Formula  Symmetry  Case  Theory  Remark  Result  measured
orthorhombic HfAl₂PbO₆  Imm2  -  revPBE  -  calculated smallest direct gap 3.404 eV  -
CdGeCl₆  -  nanosheet  HSE06@PBE  -  calculated smallest direct gap 4.054 eV  -
tetragonal TiHfPb₂O₆  P4/mmm  at 3 GPa  PBEsol  -  volume 12.8 Å³ per atom  -
monoclinic TiZrSe₂Te₂  P2/m  -1.6% biaxial strain in the (001) plane  PBE+D3(BJ)  -  volume 24.0 Å³ per atom  -
HfSiC2  P3m1  -  r2SCAN  doubtful  hole mass (harmonic mean over directions) 2.775 m_e  -
WZrS4  P-3m1  -  HSE06  -  calculated band gap 0.00 eV  -
rhombohedral Cd₅SSe₄  R3m  +3% biaxial strain in the (001) plane  MACE-MPA-0 (machine-learned potential)  -  energy relative to the unstrained cell 11.40 meV/atom; mean in-plane stress, positive in tension 2.033 GPa  -
YGa3N4  P3m1  -  PET-OMat-S (machine-learned potential)  -  volume 13.3 Å³ per atom  -
cubic AgPtMnGe  F-43m  -  LDA  -  magnetic moment 0.99 μB per atom  -
hexagonal BN (boron nitride)  P-6m2  -3% uniaxial strain along [11-20]  GFN1-xTB (tight binding)  -  volume 9.1 Å³ per atom  unstrained BN (F-43m): volume = 5.91 Å³/atom (diffraction)
orthorhombic Ga₂S₃ (digallium trisulfide)  Imm2  at 2 GPa  LDA  -  volume 19.5 Å³ per atom  Ga2S3 (Cc) at ambient pressure: volume = 21.34 Å³/atom (294 K, diffraction)
orthorhombic Ga₆V₂Hf₃  Pmmn  -  PBE  -  magnetic moment 0.00 μB per atom  -
MoTe₂ (molybdenum(IV) telluride)  -  nanosheet, +1.2% uniaxial strain along a shortest lattice vector  PBE0@PBE  -  electron affinity 3.02 eV  -
monoclinic HgAgAsTe₃  Cc  -  r2SCAN+D3(BJ)  -  formation energy -0.06 eV per atom  -
SiSn  P63mc  +0.5% biaxial strain in the (0001) plane  GFN1-xTB (tight binding)  without LO-TO splitting  highest zone-center phonon 359 cm⁻¹  -
cubic AgMg₂Li  Fm-3m  -  r2SCAN  -  density of states within about 0.2 eV of the Fermi level 0.319 states/eV per atom; mean Fermi velocity 11.03 10⁵ m/s  -